First-principles data

[PET-OMAD-S+D3(BJ) (machine-learned potential)] cubic antiperovskite Ca₃NSb, at 4.5 GPa: average lattice thermal conductivity at 300 K = 8.657 W/m-K, average lattice thermal conductivity of the isotopically pure crystal at 300 K = 8.870 W/m-K
[HSE06] rock salt cadmium(II) sulfide in Fm-3m, no. 225, +0.5% biaxial strain in the (110) plane: lowest Γ-point phonon frequency excluding acoustic modes (imaginary reported as negative) = 115.8 cm^-1
[HSE06] MgGa₂Ge in P4/mmm, no. 123: polycrystalline shear modulus in the Voigt-Reuss-Hill approximation = 11.52 GPa, E_Hill = 32.40 GPa, elastic tensor component C11 = 70.34 GPa, elastic tensor component C12 = 48.94 GPa, elastic tensor component C13 = 53.78 GPa, elastic tensor component C33 = 67.59 GPa
[PET-OMat-S (machine-learned potential)] AgCu₂AsTe₄ in I-42m, no. 121: lowest Γ-point phonon frequency excluding acoustic modes (imaginary reported as negative) = 39.26 cm^-1
[rigid-ion Morse (force field)] rutile SnO2 in P42/mnm, +3% biaxial strain in the (100) plane, other dimensions held: energy difference ΔE with respect to the unstrained lattice = 30.85 meV/atom, mean biaxial stress (tension positive) = 12.85 GPa
[r2SCAN+rVV10+SOC] ordered ZnSe₀.₅Te₀.₅ in P3m1, no. 156: enthalpy of formation = -0.6 eV per atom
[PBEsol] CaZn₅O₆ in C222, no. 21 (remark: doubtful): ε∞ (isotropic average) = 4.697, average lattice thermal conductivity at 300 K = 17.40 W/m-K, average lattice thermal conductivity of the isotopically pure crystal at 300 K = 18.34 W/m-K, long-wavelength refractive index n∞ averaged over polarisation directions = 2.167
[PBEsol] K₂ThSnSe₂S₂ in P2/m, no. 10 (remark: doubtful): directional harmonic mean hole mass ⟨1/mh*⟩⁻¹ = 0.477 m_0
[r2SCAN] ScSbNi2O6 in R3 (remark: not the ground state): lowest Γ-point phonon frequency excluding acoustic modes (imaginary reported as negative) = 176.2 cm^-1
[HSE06] Cu₄Ni₂Sn₃Sb₃ in R32, no. 155, +2% biaxial strain in the (11-20) plane: volume = 19 Å3/atom
[LDA (VWN)] D022 VPd3 in I4/mmm, -2% biaxial strain in the (001) plane: N(E) within ~0.2 eV of EF = 0.905 states/eV per atom, mean carrier speed at the Fermi energy = 2.893 10⁵ m/s, max. atomic spin moment ms = 0.000 Bohr magnetons
[vdW-DF3-opt1] GeS in Cmc21: volume = 20 Å3/atom; vs measured: GeS (Pnma): volume 20.48 Å³/atom (diffraction)
[HISS] CuSeO3 in P21/m: max. atomic spin moment ms = 0.793 Bohr magnetons; vs measured: CuSeO3 (monoclinic, P21/c): ordered moment 0.73 μB (for Cu, 1.5 K, neutron diffraction)
[MACE-MPA-0 (machine-learned potential)] Ti₂VSi₂ in P4/mbm, no. 127, -0.5% uniaxial strain along [110]: lowest Γ-point phonon frequency excluding acoustic modes (imaginary reported as negative) = 120.3 cm^-1
[LDA] Ca₃MgSe₄ in Pm-3m, no. 221: electron effective mass m* = 0.17 m_0
[DSH] Na₂Au₂Ba₂TeSe₃ in P1, no. 1: theoretical bandgap = 3.3 eV
[SOGGA] Ba3Mg2As4 in C2/m (remark: without LO-TO splitting): highest phonon wavenumber at q = 0 (without LO–TO splitting) = 269 cm^-1
[mBEEF] TiAu₂ in I4/mmm, no. 139, -2.4% biaxial strain in the (100) plane: net spin moment = 0.2 μB/atom
[HSE06] Al₄N₃P in P-43m, no. 215, at 16 GPa: theoretical Eg (direct) = 0.599 eV
[PET-OMat-S (machine-learned potential)] Pb₄SnSTe₄ in R-3m, no. 166: elastic tensor component C44 = 33.30 GPa, polycrystalline Poisson's ratio ν (Hill average) = 0.289, polycrystalline longitudinal sound velocity = 2.965 km s⁻¹, vt (polycrystal) = 1.615 km s⁻¹, elastic-constant Debye temperature TD = 167.0 K
[r2SCAN] AlIn3P3Sb in Pm, -1.2% uniaxial strain along [100] (remark: without LO-TO splitting): highest phonon wavenumber at q = 0 (without LO–TO splitting) = 419 cm^-1
[PBEsol] ordered Ga₀.₈₇₅Al₀.₁₂₅Sb in R3m, no. 160: enthalpy of formation = -0.1 eV per atom
[r2SCAN+D3(BJ)] zirconium trisulfide (ZrS₃) in P2₁/m, no. 11, -3.6% biaxial strain in the (001) plane: theoretical Eg (direct) = 1.022 eV; vs measured: unstrained ZrS3 (ZrSe3 type, P21/m): smallest direct gap 2.57 eV (single crystal, E perpendicular to b, optical absorption)
[r2SCAN] LaPtSi₃ in I4mm, no. 107: N(E) within ~0.2 eV of EF = 0.265 states/eV per atom
[HSE06] LuTaS4 in C2/c, +1.5% uniaxial strain along [001], other dimensions held: lowest Γ-point phonon frequency excluding acoustic modes (imaginary reported as negative) = 67.87 cm^-1
[r2SCAN] scheelite strontium tungstate in I4₁/a, no. 88 (remark: doubtful: two programs disagree under PBEsol): density ρ = 6.292 g/cm³; vs measured: density 6.35 g/cm³ (scheelite, calculated from X-ray cell)
[MACE-MPA-0 (machine-learned potential)] TiVAs in P4/nmm: enthalpy of formation = -0.4 eV per atom
[MN15-L] Mg₂HfTiN₄ in P2/m, no. 10, +1.5% uniaxial strain along [001]: theoretical bandgap = 1.2 eV
[r2SCAN+D3(BJ)] AgBrCl in P2₁/m, no. 11, +2% uniaxial strain along [010], other dimensions held: average nearest-neighbour interatomic distance = 2.526 Å, minimum first-shell coordination distance d_min of Cl = 2.491 Å, maximum first-shell Cl–neighbour separation r_max = 2.491 Å
[GFN1-xTB (tight binding)] tellurobismuthite (bismuth(III) telluride), -2.4% uniaxial strain along [1-100]: energy difference ΔE with respect to the unstrained lattice = 1.470 meV/atom, stress along the uniaxial loading direction (positive for tension) = -0.623 GPa
[HSEsol] Al₃B₂P₃As₂ in R3m, no. 160, +1.5% biaxial strain in the (0001) plane, other dimensions held: lowest Γ-point phonon frequency excluding acoustic modes (imaginary reported as negative) = 69.93 cm^-1
[r2SCAN] wurtzite gallium(III) nitride in P6₃mc, no. 186: theoretical bandgap = 2.3 eV; vs measured: band gap 3.5 eV (wurtzite, 300 K)